rev-vdW-DF2 gives NbMoS2Se2 (P-6m2) a mean density of states in a window of roughly ±0.4 eV centred on EF of 0.504 states/eV per atom.
r²SCAN+D3(BJ)-ATM+SOC predicts that the (001) surface of Sr3ZnIn (Cmcm) (5.6 Å film) (remark: doubtful: it includes the strain energy of another functional's geometry) has a specific surface energy of 0.6 J/m².
optB88-vdW predicts that a (1 0 1) slab of W₅RuIr₄ (P4/mmm) (t_film = 10.9 Å) has a WF of 4.8 eV.
DFT-PBEsol predicts that the (100) surface of YCuSb2 (P4/nmm) (8.5 Å film) has a WF of 4.2 eV.
DFT-PBEsol gives MgZn3O4 (P21/m) a calculated largest energy gap near the Fermi level of 1.557 eV and a calculated HOMO-LUMO energy gap ΔEHL of 1.557 eV. Measurements on Mg0.25Zn0.75O (alloy, wurtzite, P63mc) find a band gap of 3.8 eV (film, 300 K, optical absorption).
r²SCAN+rVV10 predicts that a neutral sulfur vacancy (site 1 of 7) in ordered Cd₀.₁₂₅Zn₀.₈₇₅S₀.₈₇₅Se₀.₁₂₅ (Pm) (32-atom simulation cell) has a calculated largest energy gap near the Fermi level of 1.533 eV and a calculated HOMO-LUMO energy gap ΔEHL of 1.533 eV.
v2-sregTM predicts that a (1 1 0) slab of Ir₄Rh (I4/m) (t_film = 4.3 Å) has a WF of 5.1 eV.
HSE06+D3(BJ) predicts that ordered In₀.₇₅Ga₀.₂₅Te₀.₆₂₅Se₀.₁₂₅S₀.₂₅ (Cm) (remark: doubtful: it includes the strain energy of another functional's geometry) has an energy of mixing ΔE_mix (reference states: In₃GaSe₃S and In₃GaTe₃S, both in space group R3m) of 14.87 meV per atom.
DFT-r2SCAN predicts that FeCoB2 (Amm2) (remark: doubtful) has a net magnetization of 0.1 μ_B/atom.
DFT (LDA) predicts that a (10-10) slab of Pb₃SnS₄ (R-3m) (t_film = 6.0 Å) (remark: doubtful: it includes the strain energy of another functional's geometry) has a specific surface energy of 0.5 J/m².
DFT-HSE06 predicts that bismuth substituting for antimony (next to 4 Al) in ordered In₀.₂₅Al₀.₇₅P₀.₅Sb₀.₅ (R3m) (1 out of 8) has a calculated largest energy gap near the Fermi level of 1.037 eV and a calculated HOMO-LUMO energy gap ΔEHL of 1.037 eV.
r²SCAN+SOC gives a (1 1 0) slab of Ir₂Sn₃ (C2/c) (t_film = 10.3 Å) a WF of 4.5 eV.
DFT-HSE06 predicts that a (11-20) slab of Ti₃VCN₃ (R3m) (t_film = 4.4 Å) has a mean density of states in a window of roughly ±0.2 eV centred on EF of 0.332 states/eV per atom.
DFT (LDA) gives ordered Sc₀.₁₂₅In₀.₃₇₅Al₀.₅N (P3m1) a heat of formation of -1.1 eV/atom.
r²SCAN+SOC gives a (1 1 0) slab of IrRh₃ (Pmmm) (t_film = 4.4 Å) (remark: doubtful) a mean density of states in a window of roughly ±0.2 eV centred on EF of 1.567 states/eV per atom.
DFT-PBEsol predicts that a neutral molybdenum-on-titanium antisite in TiMo₇ (P4/mmm) (32-atom simulation cell) has a mean density of states in a window of roughly ±0.4 eV centred on EF of 0.532 states/eV per atom.
DFT-r2SCAN predicts that the (110) surface of CaInClBr2 (Cmcm) (12.2 Å film) has an E_vac − E_CBM of 2.8 eV.
DFT-HSE06 predicts that a (1 1 0) slab of Ti₂RuAu (P4/mmm) (t_film = 8.6 Å) has a WF of 4.4 eV.
HSEsol predicts that the (001) surface of InTaO4 (C2/m) (6.6 Å film) has a calculated electronic band gap of 3.6 eV.
DFT-PBEsol predicts that InAuZrTe₃ (P2₁/m) has a B0 of 34 GPa.
DFT-PBEsol gives Rb2LiFeF6 (Fm-3m) a max. atomic spin moment ms of 4.132 Bohr magnetons.
DFT-r2SCAN gives cesium substituting for rubidium (site 1 of 2) in RbSe (P31m) (1 out of 18) a calculated largest energy gap near the Fermi level of 1.239 eV and a calculated HOMO-LUMO energy gap ΔEHL of 1.239 eV.
AM05 gives hafnium substituting for yttrium in YRhH₆ (R-3m) (1 out of 8) a calculated largest energy gap near the Fermi level of 0.691 eV and a calculated HOMO-LUMO energy gap ΔEHL of 0.000 eV.
DFT-PBEsol predicts that a thin film exposing the (001) face of Ni₂Al₅ (film thickness ~10 Å) has a WF of 4.5 eV.
r²SCAN+rVV10 gives a neutral In vacancy (site 4 of 4) in In4Se3S (R3m) (32-atom cell) (remark: doubtful: the moment doesn't fit the electron count, so bands are partly filled on this k-mesh) a calculated largest energy gap near the Fermi level of 0.954 eV and a calculated HOMO-LUMO energy gap ΔEHL of 0.000 eV.
DFT-HSE06 predicts that the (10-10) surface of La3IrPd2Sn3 (P-62m) (6.5 Å film) has a WF of 2.6 eV.
HSE12s gives a (10-10) slab of Sr₃PtGa₃Ge₂ (P-62m) (t_film = 6.2 Å) a mean density of states in a window of roughly ±0.2 eV centred on EF of 0.861 states/eV per atom.
DFT-PBEsol gives Y3Co2Ni (P4/mmm) a mean density of states in a window of roughly ±0.2 eV centred on EF of 0.547 states/eV per atom, a degree of spin polarisation around EF of -0.08 %, a G_Hill of 42.11 GPa, an aggregate Young's modulus Y (VRH) of 109.7 GPa, a C11 of 160.5 GPa and a C12 of 41.68 GPa.
MS-B86bl gives a neutral cobalt vacancy in CoCuO₃ (R-3) (relative to the pure elements, supercell of 40 atoms) (remark: doubtful: it includes the strain energy of another functional's geometry) an E_f of 3.7 eV.
WC predicts that SrAg₂Al₃ (P6/mmm) has a mean density of states in a window of roughly ±0.4 eV centred on EF of 0.286 states/eV per atom.
DFT-r2SCAN gives a (1 0 1) slab of W₂B (ditungsten boride) (I4/mcm) (t_film = 7.2 Å) a specific surface energy of 3.5 J/m².
Stillinger-Weber (force field) predicts that wurtzite mercury telluride (P6₃mc) has a B0 of 42 GPa. When HgTe (4-coordinated) is measured, the bulk modulus is 42.3 GPa.